## α-Mg3Sb2
r2SCAN results
cell volume per atom: 26.2 Å³/atom
lab value: volume = 26.18 Å³/atom (diffraction)